Computed values

Heusler CuAuZn2, compare: structure by GGA-PBEsol => PBEsol equilibrium volume 13.93 A^3/atom, PBEsol formation energy -0.157 eV per atom; vs experiment: volume 14.38 Å³/atom (diffraction)
mullite-type Bi2Fe4O9, compare: mixture by GGA-PBEsol => PBEsol equilibrium volume 13.22 A^3/atom, PBEsol formation energy -1.267 eV per atom, maximum local magnetic moment (PBEsol) 3.44 Bohr magnetons; vs experiment: volume 13.43 Å³/atom (diffraction)
half-Heusler ScAuSn in F-43m, compare: mixture by GGA-PBEsol => PBEsol equilibrium volume 22.05 A^3/atom, PBEsol formation energy -0.820 eV per atom; vs experiment: volume 22.04 Å³/atom (diffraction)
perovskite-type YRh3B in Pm-3m, compare: elements by GGA-PBEsol => PBEsol equilibrium volume 14.29 A^3/atom, PBEsol formation energy -0.780 eV per atom, maximum local magnetic moment (PBEsol) 0.00 Bohr magnetons; vs experiment: volume 14.44 Å³/atom (diffraction)
trigonal B24 In1 Ru15 in P3m1, compare: mixture by GGA-PBEsol => PBEsol equilibrium volume 9.42 A^3/atom, PBEsol formation energy -0.238 eV per atom
orthorhombic Ge2 Sc1 in Cmcm, compare: mixture by GGA-PBEsol => PBEsol equilibrium volume 17.78 A^3/atom, PBEsol formation energy -0.658 eV per atom
monoclinic Ba2 Co1 O8 P2 in P21/c, compare: mixture by GGA-PBEsol => PBEsol equilibrium volume 14.39 A^3/atom, PBEsol formation energy -2.497 eV per atom, maximum local magnetic moment (PBEsol) 2.44 Bohr magnetons; vs experiment: volume 14.55 Å³/atom (diffraction)
hexagonal Al5 C3 N1 in P63mc, compare: mixture by GGA-PBEsol => PBEsol equilibrium volume 11.32 A^3/atom, PBEsol formation energy -0.350 eV per atom; vs experiment: volume 11.22 Å³/atom (diffraction)